DFT (r2SCAN) predicts that Cr(SeO3)2 in P-3 has a total magnetic moment per atom of 0.00 μB/atom.

r²SCAN+rVV10 gives the manganese sulfide MnS in P-3m1 a mean atomic volume of 20.0 Å³ per atom. Measurements on MnS (F-43m) find a volume of 21.95 Å³/atom (diffraction).

HSEsol gives the barium titanium tin oxide Ba2TiSnO6 in Fm-3m a calculated energy band gap of 4.80 eV.

DFT (r2SCAN) predicts that Nb2MnSi2 in P4/mbm has a maximum atomic magnetic moment μ_max of 3.30 μB, a magnetization of 0.00 T, an unsigned degree of spin polarisation at EF of 0.0 % and an energy of the lowest non-ferromagnetic order relative to the ferromagnetic state of -18.6 meV per magnetic atom.

DFT (r2SCAN) gives MnNiAs in Pnma a maximum atomic magnetic moment μ_max of 3.92 μB, a magnetization of 1.12 T, an unsigned degree of spin polarisation at EF of 78 % and an energy of the lowest non-ferromagnetic order relative to the ferromagnetic state of 9 meV per magnetic atom.

DFT-PBEsol gives KCoO2 in I-42d a maximum atomic magnetic moment μ_max of 1.89 μB, a magnetization of 0.00 T, an unsigned degree of spin polarisation at EF of 0.0 % and an energy of the lowest non-ferromagnetic order relative to the ferromagnetic state of -204 meV per magnetic atom.

r²SCAN+rVV10 gives the copper aluminum sulfide Cu3AlS4 in I-42m (metal: Li, role: anode) a V_avg (vs. Li, lower cutoff 0.05 V) of 1.73 V, a specific capacity Q for Li at potentials ≥ 0.05 V of 620 mAh/g and a volume expansion on discharge to 0.05 V vs. Li metal of 63 %.

r²SCAN+rVV10 predicts that SbAsTe3 in P31 has a calculated energy band gap of 0.55 eV.